Simulation summary

SiO2 (P6222), uniaxial strain ∥ [0001]: +2.4%, transverse dimensions constant by r²SCAN → theoretical lowest direct band-gap energy E_dir 6.316 eV; vs experimental value: unstrained SiO2 (P42/mnm): optical gap 8.75 eV (single crystal, 290 K, optical absorption threshold)
Zr3TiC2Sn2 (P3m1), +3.6% strain applied along the [11-20] axis by PBEsol → density of states N(E) averaged over approximately E_F ± 0.2 eV 0.434 states/eV per atom, elastic strain energy 12.06 meV per atom, uniaxial stress σ (positive in tension) 6.486 GPa
MnAl2 intermetallic (P4/mmm), constrained to the MnGa2 lattice by SCAN → density of states N(E) averaged over approximately E_F ± 0.2 eV 0.420 states/eV per atom, average Fermi velocity 5.392 10⁵ m/s, degree of spin polarisation around E_F -14.37 %, maximum local spin moment 2.186 Bohr magnetons
Lu5IrIn4 (P4/mmm) by PBEsol → density of states N(E) averaged over approximately E_F ± 0.2 eV 0.660 states/eV per atom
GeSiO4 (P-421m), ε_biax = +0.8% in the (001) plane by PET-OMAD-S (machine-learned potential) → elastic strain energy 1.411 meV per atom, average in-plane stress (tensile positive) 3.198 GPa
RbGeTe2 (I4/mcm), constrained to the RbSnTe2 lattice by HSE06 → theoretical band gap 0.00 eV
LaPtAs (lanthanum platinum arsenide) (I41md) by HSE06 (remark: without LO-TO splitting) → highest optical phonon frequency at Γ 235 cm^-1
CoGeO3 (Cmcm) by HSE06 (remark: not the ground state) → net magnetization 0.60 μ_B/atom
YCu2GeP (I4mm) by PET-OMat-S (machine-learned potential) → enthalpy of formation -0.58 eV/atom
Ca2GeSe4 (P21/m) by PET-OMAD-S (machine-learned potential) → enthalpy of formation -1.19 eV/atom
MoSeTe (Cm) by rev-vdW-DF2 → enthalpy of formation -0.45 eV/atom
HfTi2N (hafnium titanium nitride) (Cmmm) by PBEsol → wavenumber of the lowest-lying optical phonon at the Brillouin zone centre (negative if imaginary) 151.9 cm^-1
Pb3SnCd2S6 (lead tin cadmium sulfide) (P-3m1) by MACE-MPA-0 (machine-learned potential) → wavenumber of the lowest-lying optical phonon at the Brillouin zone centre (negative if imaginary) 14.94 cm^-1
SrCaAu4Sn4 intermetallic (P4mm) by PBEsol → theoretical band gap 0.00 eV
K2Li2TiSe4 (C222) by PBEsol → theoretical band gap 1.65 eV
C2H8ClNOPb (P-1) by HSE06+D3(BJ) → theoretical band gap 3.47 eV
Zr4C2AsO (R-3m) by LDA (remark: doubtful: it includes the strain energy of another functional's geometry) → enthalpy of formation -1.50 eV/atom
Sr3Ga3Ge2TaO14 (P321), +3% (0001) biaxial strain, out-of-plane dimension fixed by DD-r2SCANH → theoretical lowest direct band-gap energy E_dir 6.741 eV
In3GaP3Sb (Cm) by LAK → theoretical lowest direct band-gap energy E_dir 0.243 eV
Ga2Se2Te (R3m) by PBEsol → density of states N(E) averaged over approximately E_F ± 0.2 eV 0.288 states/eV per atom
CH7P7Se4 (Pc) by rVV10 → m_h* (harmonic average over directions) 1.477 m_0, Hill-averaged shear modulus G_H 4.33 GPa, Young's modulus (Voigt–Reuss–Hill average) 11.75 GPa, Hill-averaged Poisson ratio 0.356
AgCuBi intermetallic (I4/mmm), -1.2% strain applied along the [100] axis by HSE06 → density of states N(E) averaged over approximately E_F ± 0.2 eV 0.348 states/eV per atom
Ge7S6Se (R-3) by PET-MAD-S 1.6 (machine-learned potential) → volume 21.3 Å³/atom
Cu3Rh2PtNi2 intermetallic (Cm) by r²SCAN → mass per unit volume 11.79 g/cc, mean nearest-neighbour (NN) spacing 2.536 Å, a 17.02 Å, length of lattice vector b 2.641 Å, unit-cell edge length c 4.450 Å, cell angle beta (conventional cell) 93.36 deg